DFT results

According to HSE06, orthorhombic ordered AuIn$_{0.25}$Ga$_{0.25}$Al$_{0.5}$S$_2$ [Amm2] has a cell volume per atom of 21.7 Å^3/atom.
According to r²SCAN, monoclinic ordered Mg$_{1.5}$Cd$_{0.5}$Hf$_2$Co$_3$ [Pm] has a cell volume per atom of 16.0 Å^3/atom.
According to r²SCAN, rhombohedral ordered CdS$_{0.4}$Se$_{0.2}$Te$_{0.4}$ [R-3m] has a cell volume per atom of 24.0 Å^3/atom.
At the PBEsol level, monoclinic Co$_4$Ge$_4$V$_3$W [Pm] shows a cell volume per atom of 12.6 Å^3/atom.
According to PBEsol, rhombohedral MnSnZn$_4$ [R3m] has a cell volume per atom of 15.7 Å^3/atom.
At the rVV10 level, cubic krypton (Kr) [Im-3m] (external pressure of 2 GPa) shows a cell volume per atom of 35.2 Å^3/atom.
At the r²SCAN level, rhombohedral ordered PbZnS$_{0.5}$Se$_{1.5}$ [R3m] shows a cell volume per atom of 28.5 Å^3/atom.
At the TM level, cubic Ag$_3$Al [Pm-3m] shows a cell volume per atom of 16.3 Å^3/atom.
At the PET-MAD-S 1.6 (machine-learned potential) level, monoclinic PoS$_2$Sn$_6$Te$_3$ [C2/m] (uniaxial strain ε = +1.5% along [010]) shows a cell volume per atom of 30.9 Å^3/atom.
According to SevenNet-l3i5 (machine-learned potential), hexagonal AlC$_2$SiW$_2$ [P6$_3$/mmc] has a cell volume per atom of 11.8 Å^3/atom.
At the GAM level, B2 GaRh shows a cell volume per atom of 14.0 Å^3/atom. Experimentally, it has a volume of 13.55 Å³/atom (diffraction).
According to HSE06, InAlAs2 [P3m1] has a cell volume per atom of 25.5 Å^3/atom.
According to PET-OMat-S (machine-learned potential), orthorhombic La$_2$Pd [Pnma] has a cell volume per atom of 29.5 Å^3/atom.
According to GFN1-xTB (tight binding), hexagonal Cu$_7$Rh [P-6m2] (external pressure of 5 GPa) has a cell volume per atom of 14.3 Å^3/atom.
According to MACE-MPA-0 (machine-learned potential), rhombohedral Ni$_3$Pb$_4$ [R-3m] has a cell volume per atom of 21.5 Å^3/atom.
According to PET-OMat-S (machine-learned potential), tetragonal ordered Mg$_{0.25}$Cd$_{0.5}$Hg$_{0.25}$S [I-42m] has a cell volume per atom of 25.5 Å^3/atom.